formula & symmetry & case & method & remark & top optical phonon [cm-1] & experiment \\
\hline
1T-PtS2 & P-3m1 & +1.12% shear strain between [1-100] and [0001] & vdW-DF3-opt2 & doubtful: it relaxed to a cell whose proportions differ from the given one's by over 8%; without LO-TO splitting & 328 & PtS2 (P-3m1): highest zone-centre phonon 343 cm⁻¹ (film, Raman) \\
fct iron platinum & - & - & HSE06 hybrid DFT & without LO-TO splitting & 239 & - \\
La$_{5}$NaS$_{8}$ & I$\bar{4}$, no. 82 & - & PET-OMat-S+D3(BJ) (machine-learned potential) & without LO-TO splitting & 287 & - \\
Cd$_{7}$S$_{2}$Se$_{2}$Te$_{3}$ & R3m, no. 160 & - & GGA-PBEsol & without LO-TO splitting & 272 & - \\
2H-AuAlO$_{2}$ & - & - & HSE06 hybrid DFT & without LO-TO splitting & 813 & - \\
YZnIn$_{2}$ & P4/mmm, no. 123 & - & GGA-PBEsol & without LO-TO splitting & 190 & - \\
MgPbP$_{2}$O$_{8}$ & C2/m, no. 12 & - & r2SCAN meta-GGA & without LO-TO splitting & 1237 & - \\
AgCuSb & F$\bar{4}$3m, no. 216 & (001)-plane biaxial strain: -3% & GGA-PBEsol & without LO-TO splitting & 198 & - \\
1T-tantalum diselenide & P$\bar{3}$m1, no. 164 & -0.8% uniaxial deformation along [11$\bar{2}$0] & rev-vdW-DF2 & without LO-TO splitting & 261 & - \\
Pb$_{3}$ZnSe$_{4}$ & I$\bar{4}$2m, no. 121 & - & GGA-PBEsol & without LO-TO splitting & 171 & - \\
W$_{2}$ZnO$_{4}$ & Fd$\bar{3}$m, no. 227 & (111)-plane biaxial strain: -0.75% & GGA-PBEsol & without LO-TO splitting & 756 & - \\
InGa$_{6}$Sb$_{7}$ & R3m, no. 160 & - & PET-OMAD-S (machine-learned potential) & without LO-TO splitting & 215 & - \\
Cs3ReO4 & I-42m & - & r2SCAN meta-GGA & without LO-TO splitting & 852 & - \\
Rh$_{4}$Bi$_{4}$Se$_{3}$S & R3, no. 146 & - & r2SCAN meta-GGA & without LO-TO splitting & 290 & - \\
CaRu2C2 & Fddd & - & GGA-PBEsol & without LO-TO splitting & 844 & - \\
SrGa$_{2}$H$_{6}$ & R3m, no. 160 & in the RaGa$_{2}$H$_{6}$ lattice & r²SCAN+D3(BJ) & without LO-TO splitting & 1827 & - \\